Simulation summary

compound & space group & system & theory & remark & computed electronic band gap [eV] & measured \\
\hline
orthorhombic potassium metaniobate & - & +1.6% biaxial strain in the (010) plane & DFT-HSE06 & - & 3.43 & - \\
BrHILi & Pm & - & SCAN & - & 3.97 & - \\
PdTe₅ & P2/m & - & DFT-HSE06 & - & 0.00 & - \\
3R-moly disulfide & - & at 1 GPa & r²SCAN+D3(BJ) & - & 0.93 & - \\
GeMg₄Sb₈Sn₃ & P1 & - & SOGGA & - & 0.39 & - \\
SSeZn₂ & I4̄2d & -0.5% biaxial strain in the (110) plane & DD-RSH-CAM & - & 3.35 & - \\
ScInAl2N4 & P-4m2 & -2.4% biaxial strain in the (100) plane & DFT-HSE06 & - & 3.09 & - \\
MgNSc₃ & Pm3̄m & - & DFT-PBEsol & - & 0.00 & - \\
B2 cobalt monoaluminide & Pm3̄m & +3% shear strain between [001] and [110] & DFT-PBEsol & - & 0.00 & unstrained CoAl (Pm-3m): band gap = 0 eV (metallic, no gap) \\
NbPSiW & Imm2 & - & PBEsol+DMFT & - & 0.00 & - \\
CF₅NS₂ & P1̄ & at 4 GPa & r²SCAN+D3(BJ) & - & 3.37 & - \\
Cu₄K₄S₃Se & Imm2 & - & DFT-HSE06 & - & 1.45 & - \\
MoPtS₂Se₂ & P6̄m2 & - & HSE06+D3(BJ) & - & 0.00 & - \\
Cd₄SSe₂Te & R3m & -1% biaxial strain in the (10-10) plane & BEEF-vdW & - & 0.00 & - \\
CaCo₂Ge₂ & I4/mmm & - & PBEsol+SOC & - & 0.00 & - \\
Pt2CoAl3 & P4/mmm & +0.75% uniaxial strain along [110] & DFT-HSE06 & - & 0.00 & - \\
CdSSeZn & P6̄m2 & - & DFT-PBEsol & doubtful: the gap is so narrow that the bands may be crossed or inverted & 0.14 & Cd0.5Zn0.5S0.5Se0.5 (wurtzite, P63mc): band gap = 2.45 eV (film, 300 K, optical transmission) \\
CaBiO2I & Cmcm & - & DD-r²SCANH & - & 4.58 & - \\
hafnium monosulfide & I4₁md & -1% biaxial strain in the (001) plane & DFT-HSE06 & - & 0.24 & - \\
AlInGa2O4F4 & Amm2 & - & DFT-HSE06 & - & 3.99 & - \\
Al₂AsBP₂ & P3m1 & - & HSEsol & - & 1.65 & - \\
AgCuCdSnSeS3 & P1 & +3% biaxial strain in the (010) plane & MVS & - & 0.67 & - \\
Cd₂MgS₂Te & P3m1 & - & evGW@r²SCAN & - & 1.37 & - \\
AuNi & P4/nmm & - & HISS & doubtful: the cell isn't fully relaxed & 0.00 & - \\